Calculated properties

| Formula | Space group | Case | Method | Remark | Result | expt. |
|---|---|---|---|---|---|---|
| LaRhNiAl2 (100) surface | P4/nmm, #129 | thickness t = 8.5 Å | HSE06 | - | calculated band gap 0.00 eV | - |
| Hf4ZrCo5 (101) surface | P4/mmm, #123 | thickness t = 9.2 Å | PBEsol | - | density of states within about 0.2 eV of the Fermi level 0.927 states/eV per atom; spin polarisation near the Fermi level -8.25 %; largest spin moment on one atom 0.828 μB | - |
| Co8Au | I4/mmm, #139 | - | PBEsol | - | transverse speed of sound in a polycrystal 3.108 km/s; elastic Debye temperature 462.1 K | - |
| K2CaBr4 | C2/m, #12 | - | LDA | - | bulk modulus 20 GPa | - |
| marcasite-type nickel diselenide | Pnnm, #58 | - | PBEsol | - | volume 17.2 Å³ per atom | NiSe2 (Pa-3): volume = 17.65 Å³/atom (diffraction) |
| CsK2Br3 | P-3m1 | - | r2SCAN | - | lattice constant a 4.812 Å; lattice constant c 11.97 Å | - |
| Hf3TiTa4Cr4 | P2/m, #10 | - | r2SCAN | - | mean distance from Ti to its 12 nearest neighbours 2.796 Å; mean distance from Hf to its 12 nearest neighbours 2.845 Å | - |
| TiCoPtAl | R3m, #160 | - | HISS | - | calculated widest gap near the Fermi level 0.620 eV; calculated gap between filled and empty levels 0.620 eV; largest spin moment on one atom 1.866 μB | - |
| InSnI3 (110) surface | C2/m, #12 | thickness t = 12.9 Å | SOGGA | - | electron affinity 3.68 eV | - |
| Ag6Cu | R-3m, #166 | - | r2SCAN | - | density of states within about 0.2 eV of the Fermi level 0.259 states/eV per atom | - |
| Cs2Rb2AgAuP2 | C2, #5 | - | HSE06 | - | mean distance from Au to its 2 nearest neighbours 2.407 Å; mean distance from Ag to its 2 nearest neighbours 2.453 Å | - |
| Mg3BN3 | P63/m | (0001) surface, 8.9 Å film | WC | - | ionization potential 4.89 eV | - |
| Ca4BiTe2I | I4/mmm, #139 | - | PBEsol | - | bulk modulus 35 GPa | - |
| WTi2O6 | P-31m | (10-10) surface, 17.2 Å film | r2SCAN | - | work function 3.13 eV | - |
| FrOsF6 | R-3, #148 | neutral lithium interstitial, supercell of 24 atoms | PBEsol | - | net spin moment of the cell 8 μB; largest spin moment on one atom 1.468 μB | - |
| NaSc2BiO6 | R3 | - | r2SCAN | - | calculated widest gap near the Fermi level 2.549 eV; calculated gap between filled and empty levels 2.293 eV | - |
| Bi3Sb3Te8 | C2/m, #12 | - | MACE-MPA-0 (machine-learned potential) | - | bulk modulus 32 GPa | - |
| NbMo2Al8 | C2/m | (100) surface, 13.6 Å film | MVS | - | density of states within about 0.2 eV of the Fermi level 0.294 states/eV per atom | - |
| AgFeS2O8 | C2/m | - | HSE06 | not the ground state | calculated widest gap near the Fermi level 2.414 eV; calculated gap between filled and empty levels 2.414 eV; largest spin moment on one atom 4.215 μB | - |
| AuCu3-type YPd3 (111) surface | - | thickness t = 7.0 Å | r2SCAN | - | density of states within about 0.2 eV of the Fermi level 0.369 states/eV per atom | - |
| Na2NiVF7 | Imma | - | r2SCAN | not the ground state | calculated gap between filled and empty levels 0.866 eV | - |
| Sr2Au2Ge3 | P21/m, #11 | neutral germanium vacancy (3-fold site), vs. pure elements, 28 atoms/cell | PBEsol | - | defect formation energy 1.09 eV | - |
| RbKAuSb | Amm2, #38 | substitutional tin on the antimony site (10-fold site), on 1 of 8 sublattice sites | MACE-MPA-0 (machine-learned potential) | - | substitution energy 0.98 eV | - |
| ZnIn3AsSe4 | P1, #1 | substitutional hafnium on the indium site (site 2 of 3), on 1 of 12 sublattice sites | vdW-DF-cx | doubtful: it includes the strain energy of another functional's geometry | substitution energy -0.04 eV | - |